GGA-PBE gives ilmenite FeTiO<sub>3</sub> (under biaxial strain of +2% in the (0001) plane) a strain component in the direction normal to (0001) of -2.009 %.

Experiment gives unstrained MgO (rocksalt, Fm-3m) a highest zone-centre phonon of 396 cm⁻¹ (single crystal, 300 K, infrared spectroscopic ellipsometry). GGA-PBE gives wurtzite magnesium monoxide (space group P6<sub>3</sub>mc, No. 186) (under biaxial strain of +2% in the (10-10) plane) (remark: without LO-TO splitting) a maximum zone-center phonon frequency (no LO-TO splitting) of 515 cm⁻¹.

GGA-PBEsol gives SnPb<sub>4</sub>Se<sub>5</sub> (space group R-3m, No. 166) (under biaxial strain of +0.5% in the (0001) plane) a V/N of 28.1 Å^3/atom.

GGA-PBEsol predicts that La<sub>2</sub>Se<sub>2</sub>HI (space group Pmm2, No. 25) (remark: doubtful: the gap is so narrow that the bands may be crossed or inverted) has a calculated min. direct gap of 0.477 eV.

GGA-PBE predicts that Nb<sub>3</sub>TaC<sub>4</sub> (space group P-6m2, No. 187) (under biaxial strain of +0.8% in the (0001) plane) has a ⟨σ<sub>∥</sub>⟩ (tension positive) of 4.181 GPa.

GGA-PBEsol predicts that Ga<sub>2</sub>InP<sub>3</sub> (space group Imm2, No. 44) (in the unit cell of InGa<sub>2</sub>As<sub>3</sub>) has a calculated min. direct gap of 0.651 eV.

r²SCAN predicts that Nb<sub>2</sub>TaN<sub>3</sub> (space group Immm, No. 71) (pressurized to 2 GPa) has a unit-cell edge length a of 3.106 Å, a unit-cell edge length b of 4.394 Å, a cell parameter along the c axis of 9.399 Å, a density of 10.59 g/cm^3, a nearest-neighbor distance averaged over all atoms of 2.171 Å and a d<sub>min</sub>(Ta–first shell) of 2.139 Å.

GGA-PBEsol gives SrLi<sub>4</sub>Se<sub>2</sub>Br<sub>2</sub> (space group P4/mmm, No. 123) a V/N of 24.9 Å^3/atom.

GGA-PBEsol predicts that InTi<sub>2</sub>N MAX phase (-1.5% strain applied along the [11-20] axis) has a V/N of 13.9 Å^3/atom.

GGA-PBE predicts that AlGaAsSb (space group Pmm2, No. 25) has an incompressibility of 54 GPa.

In the lab, unstrained WO3 (P21/c) shows a smallest direct gap of 3.5 eV (direct optical gap, photoelectrochemical). r2SCAN+SOC gives WO3 (space group P-421m) (+1% uniaxial strain along [110]) a calculated min. direct gap of 1.664 eV.

PET-MAD-S 1.6 (machine-learned potential) gives InAlN2 (space group P3m1) a V/N of 12.9 Å^3/atom.